DFT results

| formula | symmetry | case | method | remark | result | lab value |
|---|---|---|---|---|---|---|
| monoclinic ZrTi3Si2Ge2 | Pm | - | SevenNet-0 (machine-learned potential) | - | arithmetic mean of the Voigt and Reuss shear moduli 50.63 GPa; polycrystalline Young's modulus (Hill) 133.1 GPa; Poisson's ratio (Voigt–Reuss–Hill average) 0.315; longitudinal wave velocity of the polycrystalline aggregate 5.804 km s⁻¹; vt (polycrystal) 3.018 km s⁻¹; θD from elastic constants 396.6 K | - |
| orthorhombic Hg4CdSe2Te3 | Imm2 | under biaxial strain of +1% in the (010) plane | hybrid DFT (HSE06) | - | E(ε) − E(0) 1.487 meV/atom; average in-plane stress (σxx + σyy)/2 (tensile > 0) 0.698 GPa | - |
| tetragonal LuVSe4 | I41/a | - | DFT (r2SCAN) | doubtful: the gap is so narrow that the bands may be inverted | harmonic mean of the directional hole effective masses 1.103 m_e | - |
| tetragonal Mn2FePb | P4/mmm | - | hybrid DFT (HSE06) | doubtful; without LO-TO splitting | maximum zone-center phonon frequency (no LO-TO splitting) 196 cm^-1 | - |
| orthorhombic BaAu2P4 | Fddd | under biaxial strain of +2% in the (010) plane | DFT (PBEsol) | without LO-TO splitting | maximum zone-center phonon frequency (no LO-TO splitting) 441 cm^-1 | - |
| NiCu2In4 | R-3m | +3% biaxial strain in the (0001) plane, other dimensions held | DFT (r2SCAN) | - | lowest optical phonon frequency at Γ (imaginary shown as negative) 61.67 cm^-1 | - |
| BaMgPO4F | C2/c | - | DFT (PBEsol) | - | volume per atom 13.2 Å³ per atom | - |
| cubic MgZn3Te4 | P-43m | under biaxial strain of -3% in the (110) plane | GW (G0W0 from PBE) | - | computed lowest direct bandgap 2.172 eV | unstrained MgZn3Te4 (alloy, F-43m): band gap = 2.4 eV (UV-vis-NIR transmittance) |
| Cu2GaBiO6 | R3 | - | SevenNet-0 (machine-learned potential) | - | volume per atom 11.2 Å³ per atom | - |
| tetragonal In2Al3P5 | I-4m2 | under 1 GPa | PBE0 | - | computed lowest direct bandgap 2.795 eV | - |
| trigonal Ti6O | P-31m | +3.6% [0001] uniaxial strain, lateral dimensions fixed | hybrid DFT (HSE06) | - | average DOS within approximately ±0.2 eV of the Fermi level 0.491 states/eV per atom; E(ε) − E(0) 17.81 meV/atom; uniaxial stress (+ tensile, − compressive) 10.26 GPa | - |
| laitakarite (Bi4Se3) | R-3m | -3% uniaxial strain along [1-100] | r2SCAN+D3(BJ) | - | lowest optical phonon frequency at Γ (imaginary shown as negative) 22.44 cm^-1 | - |
| hexagonal TaVN2 | P-6 | - | PET-OMat-S (machine-learned potential) | - | lowest optical phonon frequency at Γ (imaginary shown as negative) 168.2 cm^-1 | - |
| MgScCu2Ga2 | P-3m1 | - | PET-OMAD-S (machine-learned potential) | - | elastic stiffness c44 36.29 GPa; Poisson's ratio (Voigt–Reuss–Hill average) 0.251; longitudinal wave velocity of the polycrystalline aggregate 4.953 km s⁻¹; vt (polycrystal) 2.854 km s⁻¹; θD from elastic constants 376.9 K | - |
| BaMgOPo | P63mc | +2% biaxial strain in the (0001) plane | PET-MAD-S 1.6 (machine-learned potential) | - | volume per atom 28.8 Å³ per atom | - |
| cubic MgY2In | Fm-3m | - | DFT-LDA | without LO-TO splitting | maximum zone-center phonon frequency (no LO-TO splitting) 226 cm^-1 | - |
| orthorhombic Ti2Zn2Sn | Cmmm | - | DFT (r2SCAN) | - | computed E_gap 0.00 eV | - |
| tetragonal CoGa2Se4 | I-42m | - | hybrid DFT (HSE06) | - | cell parameter a 5.464 Å; c lattice constant 11.36 Å; mass per unit volume 5.034 g/cm3; mean NN distance 2.433 Å; min. Se–1NN distance 2.431 Å; maximum distance from Se to its first-shell neighbors 2.448 Å | - |
| orthorhombic RbKNa2SeS | Imm2 | - | DFT (PBEsol) | - | K0 23 GPa | - |
| tetragonal NaMg2AlS4 | I-42m | ε_biax = +2.4% in the (100) plane, all other strains zero | PET-OMat-S (machine-learned potential) | - | E(ε) − E(0) 8.222 meV/atom; average in-plane stress (σxx + σyy)/2 (tensile > 0) 2.258 GPa | - |
| CdGa2O4 spinel | - | - | DSH | - | computed E_gap 4.52 eV | band gap = 3.5 eV (powder, diffuse reflectance) |
| orthorhombic In2SiGeO7 | Imma | - | MACE-MPA-0 (machine-learned potential) | - | K0 202 GPa | - |
| YCuTe2O8 | P-1 | - | DFT (r2SCAN) | - | average DOS within approximately ±0.4 eV of the Fermi level 0.196 states/eV per atom; arithmetic mean of the Voigt and Reuss shear moduli 48.26 GPa; polycrystalline Young's modulus (Hill) 123.4 GPa; Poisson's ratio (Voigt–Reuss–Hill average) 0.278; longitudinal wave velocity of the polycrystalline aggregate 5.221 km s⁻¹; vt (polycrystal) 2.894 km s⁻¹ | - |
| tetragonal Pd2PtCu | P4/mmm | constrained to the Pd2PtAu lattice | EAM (force field) | without LO-TO splitting | maximum zone-center phonon frequency (no LO-TO splitting) 173 cm^-1 | - |